DFT results

DFT (r2SCAN) gives low-temperature argyrodite Li₆AsS₅I a n for E ∥ (θ = 67° from z, φ = 0° from x) of 1.987, a n for E ∥ (θ = 23° from z, φ = 180° from x) of 1.993 and a refractive index for light polarized along the b axis of 2.008.
DFT (r2SCAN) gives Cu₂GaBSe₄ (space group I4̄, tetragonal) an ordinary index of refraction no (E ⊥ c) of 2.998 and a nc of 3.011.
r²SCAN and r²SCAN+rVV10 predicts that GaS (space group R3m, rhombohedral) has an ordinary index of refraction no (E ⊥ c) of 2.531 and a nc of 2.214. In experiments on GaS (P63/mmc), the refractive index is 2.715 (at 633 nm). In experiments on GaS (beta, hexagonal layered, P63/mmc), the refractive index is 2.79 (single crystal, at 570 nm, in the basal plane, 300 K, optical transmission and reflection).
DFT (r2SCAN) predicts that langasite-type Ba₃Ga₃TaSi₂O₁₄ has an ordinary index of refraction no (E ⊥ c) of 1.804 and a nc of 1.849.
DFT (r2SCAN) gives ordered Cd₀.₅Zn₀.₅S (space group I4̄2d, tetragonal) an ordinary index of refraction no (E ⊥ c) of 2.350 and a nc of 2.331.
r²SCAN and r²SCAN+rVV10 gives C₂H₉Ag₂N₂S₃Sb (space group Pc, monoclinic) a refractive index for light polarized along the b axis of 1.976, a n for E ∥ (θ = 50° from z, φ = 180° from x) of 2.249 and a n for E ∥ (θ = 40° from z, φ = 0° from x) of 2.325.
DFT (r2SCAN) gives Ag₂ScGaSe₄ (space group I4̄, tetragonal) an ordinary index of refraction no (E ⊥ c) of 2.639 and a nc of 2.628.
r²SCAN and r²SCAN+rVV10 gives TbAgTe₂ (space group P4̄2₁m, tetragonal) an ordinary index of refraction no (E ⊥ c) of 3.199 and a nc of 3.065.